Computed values

At the r2SCAN level, LiTiIn4 (Pmmm) shows a volume of 21.7 Å³ per atom.
According to r2SCAN, Ba2Pb (Pnma, #62) has a volume of 45.3 Å³ per atom.
At the r2SCAN level, Y3Co3Ga8 (Immm) shows a volume of 17.0 Å³ per atom.
According to r2SCAN+rVV10, Cs2B2S3O13 (P21/c, #14) has a volume of 14.6 Å³ per atom.
According to r2SCAN, Mg2Rh5GaB2 (P4/mbm, #127) has a volume of 12.7 Å³ per atom.
At the r2SCAN+D4 level, TeCl (Cm, #8) shows a volume of 31.0 Å³ per atom.
At the r2SCAN level, Mg3Zn (Cmcm, #63) shows a volume of 20.0 Å³ per atom.
According to r2SCAN+D4, ArTiH2Se4 (Pmn21, #31) has a volume of 22.3 Å³ per atom.
At the r2SCAN+rVV10 level, MoPoSe2 (P-6m2, #187) shows a volume of 24.9 Å³ per atom.
At the r2SCAN level, Nb3B4 (Immm, #71) shows a volume of 10.5 Å³ per atom. In experiments on Nb3B4 (Immm), the volume is 10.97 Å³/atom (diffraction).
According to r2SCAN, NaSnS2 (I-42m, #121) has a volume of 22.9 Å³ per atom.
At the HSE06 level, CoVO4 (Cmmm, #65) shows a volume of 9.0 Å³ per atom.
At the r2SCAN+rVV10 level, Mg3AsBr3 perovskite shows a volume of 23.3 Å³ per atom.
At the r2SCAN level, MgZr2N3 (C2/c, #15) shows a volume of 11.6 Å³ per atom.
According to r2SCAN, Sc2HgH2 (I4/mmm) has a volume of 13.7 Å³ per atom.
At the r2SCAN+rVV10 level, KF5 (Imm2, #44) shows a volume of 14.9 Å³ per atom.